Calculated properties

Calculations on CsRbGeBr4 (I4mm) (+2% biaxial strain in the (110) plane, other dimensions held) with HSEsol yield a calculated direct gap E_g,dir of 1.771 eV.
With r2SCAN meta-GGA, we obtain for Cd₂ZnSeTe₂ (Imm2) a calculated direct gap E_g,dir of 1.057 eV.
Calculations on SrNbNO₂ (P4mm) with HSE06 hybrid DFT yield a calculated direct gap E_g,dir of 3.535 eV. Experimentally, SrNbNO2 (alloy, I4/mcm) has a band gap of 1.9 eV (optical absorption edge).
Calculations on Tl₂ZrF₆ (P3̄m1) (at 7.5 GPa) with r2SCAN meta-GGA yield a calculated direct gap E_g,dir of 5.270 eV.